DFT results

| Compound | Space group | Case | Method | Volume [Å³/atom] | experiment |
|---|---|---|---|---|---|
| ZrBaN2 | P4/nmm | +1.5% uniaxial strain parallel to [001] | DFT-PBEsol | 17.9 | - |
| HgScAlSe2Te2 | C2 | - | MACE-MPA-0+D3(BJ) (machine-learned potential) | 30.1 | - |
| CdGePSb | I212121 | - | DFT (r2SCAN) | 26.8 | - |
| K3TeO3F3 | R3 | (0001) plane strained biaxially by +1.5% | hybrid DFT (HSE06) | 17.8 | - |
| PtNiTa | C2/m | (001) plane strained biaxially by +1% | DFT (r2SCAN) | 14.9 | - |
| ordered SnAs0.75P0.25 | Pm-3m | - | DFT (r2SCAN) | 23.2 | - |
| Ru3Ba2O8 | C2/m | - | DFT-PBEsol | 14.5 | - |
| Al3Ga4P4As3 | Imm2 | - | DFT (r2SCAN) | 21.4 | - |
| α-tungsten monoboride | I41/amd | - | PET-OMat-S (machine-learned potential) | 10.5 | volume 10.27 Å³/atom (diffraction) |
| Pb3SnSe3Te | Amm2 | - | DFT (r2SCAN) | 30.3 | - |
| Sn4V | I-42m | +1% uniaxial strain parallel to [100] | DFT-PBEsol | 23.7 | - |
| ordered W0.25Mo0.75S1.5Se0.5 | Imm2 | at p = 2 GPa | PET-MAD-S 1.6+D3(BJ) (machine-learned potential) | 17.8 | - |